BiLaCa2O6 (space group R-3) / r²SCAN / enthalpy of formation -2.58 eV atom⁻¹
BiTeSe4 (space group P-1), free-standing 2D crystal, 3 layers / DFT-LDA / cleaving energy 0.34 J/m2
ZrRb2Br6, (111)-oriented film, about 12 Å thick (on the ordered crystal's own axes) / GGA-PBEsol / a 7.503 Å / mean nearest-neighbour distance 2.836 Å / distance between the outermost atomic planes 9.168 Å
rhombohedral graphite (C), Cl substitutional (Cl_C), 1 in 64 / DFT-LDA (remark: doubtful: it includes the strain energy of another functional's geometry) / substitutional energy 7.55 eV
WCo2Al (space group P4/mmm) / DFT-LDA (remark: doubtful: it includes the strain energy of another functional's geometry) / enthalpy of formation -0.37 eV atom⁻¹
Ti3HfAs2P2 (space group P3m1), Se at the P position (Se_P) (next to 6 Ti), 1 in 8 / vdW-DF-cx (remark: doubtful: it includes the strain energy of another functional's geometry) / substitutional energy 0.46 eV
1T-PtS2, Re at the Pt position (Re_Pt), 1 in 9 / PET-OMat-S (machine-learned potential) (remark: doubtful: it includes the strain energy of another functional's geometry) / substitutional energy 1.10 eV
Ga2Al3P3Sb2 (space group Imm2), neutral Sb vacancy, 30-atom cell, from the pure elements / DFT-LDA (remark: doubtful: it includes the strain energy of another functional's geometry) / defect formation energy 3.09 eV
BiSc2La2Sb (space group I4mm) / vdW-DF-cx / calculated band-gap energy 0.00 eV
HgCu2GeTe2S2 (space group Fmm2) / r²SCAN / atomic volume 24.2 A^3/atom
ZnCd5O6 (space group C2/m), (010) surface plane, 14.7 Å film / r²SCAN / calculated band-gap energy 0.00 eV; vs observed: ZnCd5O6 (alloy, Fm-3m): optical gap = 2.88 eV (film, optical absorption)
PdMgSrSi2 (space group I-4m2), (100) surface plane, 6.3 Å film / GGA-PBEsol / DOS within ~0.2 eV of E_F 0.437 states/eV per atom
Co2Ni2Cu (space group P-3m1), (10-10) surface, 4.3 Å film / PBEsol+SOC / work function 4.56 eV
VAgF6 (space group C2/m), (100) surface plane, 3.9 Å film / HSEsol+SOC / calculated band-gap energy 2.24 eV
Ga2In5AsSb6 (space group Cm), Pb at the Ga position (Pb_Ga) (next to 1 As and 3 Sb), 1 in 6 / HSE (remark: doubtful: it includes the strain energy of another functional's geometry) / substitutional energy 1.01 eV
wurtzite MnTe, (11-20) surface plane, 4.4 Å film / GGA-PBEsol (remark: not the ground state) / magnetization M 2.50 Bohr magnetons per atom
Ag3Ir4 (space group Fmmm) / rev-vdW-DF2 / DOS within ~0.4 eV of E_F 0.758 states/eV per atom
ZnPt4Fe (space group P4/mmm), (101) surface plane, 10.6 Å film / r²SCAN / magnetization M 0.67 Bohr magnetons per atom
GaCoRhNb (space group F-43m), (110) surface plane, 8.6 Å film / GGA-PBEsol / work function 4.54 eV
CuPtSc (space group I4mm), (100) surface plane, 5.0 Å film / WC / work function 3.29 eV
MoW2 (space group Cmcm), (001) surface plane, 8.9 Å film / PBEsol+DMFT / calculated band-gap energy 0.00 eV
Al2GaInP4 (space group R3m), neutral vacancy on the Ga sublattice (V_Ga), 32-atom cell / GGA-PBEsol (remark: doubtful: two programs disagree under PBEsol) / total magnetization of the cell 0.992 μ_B
AlWNb6 (space group Pm-3), Ga at the Al position (Ga_Al), 1 in 4 / r2SCAN+SOC (remark: doubtful: it includes the strain energy of another functional's geometry) / substitutional energy -0.09 eV
In4Cu2Sr3 (space group C2/m), (110) surface plane, 12.9 Å film / HSE (remark: doubtful: it includes the strain energy of another functional's geometry) / E_surf 0.75 J/m2
AlGaInSb3 (space group P3m1), Ge at the In position (Ge_In) (site 1 of 2), 1 in 6 / HSE (remark: doubtful: it includes the strain energy of another functional's geometry) / substitutional energy 1.22 eV
Cd6TeS4Se (space group Cm) / DFT-LDA (remark: doubtful: it includes the strain energy of another functional's geometry) / enthalpy of formation -0.57 eV atom⁻¹
Bi2Mg2Sr (space group C2/m), (110) surface plane, 9.0 Å film / GGA-PBEsol / VBM depth below vacuum 4.41 eV
In3Pd12Pt (space group P4/mmm), Hg at the In position (Hg_In) (site 1 of 2), 1 in 6 / r2SCAN+SOC (remark: doubtful: it includes the strain energy of another functional's geometry) / substitutional energy 1.23 eV
KBiSeTe (space group R3m), (11-20) surface, 4.4 Å film / DFT-LDA / calculated direct gap E_g,dir 1.902 eV
URbO3 (space group Pm-3m) / PBEsol+U / largest single-site spin moment (m_max) 0.872 μ_B; vs observed: ordered moment = 0.2 μB (for U, low-temperature neutron powder diffraction)
SnRh2YMgSi (space group C2/m) / optB88-vdW / calculated band-gap energy 0.00 eV
CuScMg2 (space group I4/mmm), (100) surface plane, 6.7 Å film / HSE (remark: doubtful) / DOS within ~0.2 eV of E_F 0.524 states/eV per atom